DFT results

intermetallic BaPtPdAl<sub>2</sub>(110) slab [Cmme, #67], 8.9 Å thick film by HISS (remark: doubtful: it includes the strain energy of another functional's geometry) => surface energy per unit area 0.8 J/m^2
intermetallic Ti<sub>2</sub>Co<sub>3</sub>Ir [Pmn2<sub>1</sub>, #31] by MACE-MPA-0 (machine-learned potential) (remark: doubtful: it relaxed to a cell whose proportions differ from the given one's by over 8%) => formation enthalpy -0.4 eV per atom
wurtz-stannite MgCu<sub>2</sub>SiS<sub>4</sub>, W at the Cu position (W<sub>Cu</sub>), 1 in every 8 substituted by HSE06 => calculated largest energy gap near the Fermi level 1.028 eV, calculated ε(lowest unoccupied) − ε(highest occupied) 1.013 eV, total magnetization of the cell 1 μB, max. atomic spin moment m<sub>s</sub> 0.556 μB; vs experiment: undoped MgCu2SiS4 (Pmn21): band gap 3.2 eV (powder, UV/Vis/NIR diffuse reflectance)
magnesium hafnium oxide (Mg<sub>2</sub>HfO<sub>4</sub>) [C2/m, #12], (100) facet, 15.8 Å thick film by HISS+SOC => calculated lowest direct band-gap energy E<sub>dir</sub> 6.480 eV
intermetallic Fe<sub>4</sub>CoNi<sub>7</sub> [P-1, #2], neutral Fe antisite on the Ni site (Fe<sub>Ni</sub>) (site 4 of 4), 24 atoms per supercell, pure elements as reference by PET-OMat-S (machine-learned potential) => defect formation energy 0.1 eV
Zr<sub>5</sub>C<sub>4</sub>N [C2/m, #12], neutral missing C atom (v<sub>C</sub>) (site 2 of 2), supercell of 30 atoms by PBEsol (remark: doubtful: it relaxed to a cell whose proportions differ from the given one's by over 8%) => DOS near E<sub>F</sub> (about ±0.4 eV) 0.230 states/eV per atom
Ba<sub>2</sub>Si<sub>3</sub>Ge [Imm2, #44] by SOGGA => average volume per atom 25 Å³ per atom
Bi<sub>2</sub>O<sub>2</sub>S(001) slab [Pnnm, #58], 5.7 Å thick film by LDA => CBM depth below vacuum 5.1 eV
Sn<sub>6</sub>Si<sub>3</sub>Ge [R3m, #160] by r²SCAN => E<sub>mix</sub> (ref. Sn<sub>3</sub>Ge<sub>2</sub> and Sn<sub>3</sub>Si<sub>2</sub>, both R3m) 5.750 meV per atom
intermetallic BaPdNiGa [R3m, #160] by PBEsol => formation enthalpy -0.5 eV per atom
niobium tungsten silicide (NbW<sub>2</sub>Si<sub>6</sub>) [I4/mmm, #139] by PBEsol => average volume per atom 14 Å³ per atom
Sr5S4Se [C2/m], P substituting for S (site 2 of 2), 1 in 12 by PBEsol (remark: doubtful: two programs disagree under PBEsol) => max. atomic spin moment m<sub>s</sub> 0.555 μB